Simulation summary

According to r2SCAN, Ba3Lu4O9 in R3 has an a of 5.999 angstrom, a lattice parameter c of 24.86 angstrom, a crystal density of 8.072 g/cm^3, an average distance from each atom to its closest neighbor of 2.270 angstrom, a minimum distance from O to its nearest neighbors of 2.161 angstrom and a maximum distance from O to its first-shell neighbors of 2.355 angstrom. As measured, it has a = 6.03, c = 24.753 Å (diffraction). At the PBEsol level, TiVC in Pmn21 shows a V/N of 11.8 Å^3/atom. At the PBEsol level, CV2 in P-3m1, trigonal shows a V/N of 10.6 Å^3/atom. Measurements on CV2 (Pbcn) find a volume of 10.99 Å³/atom (diffraction). According to PBEsol, MgZnO2 in I41/amd, tetragonal has a computed VBM–CBM gap of 1.92 eV. As measured, Mg0.5Zn0.5O (alloy) has a band gap of 4.5 eV (film, metastable solid solution).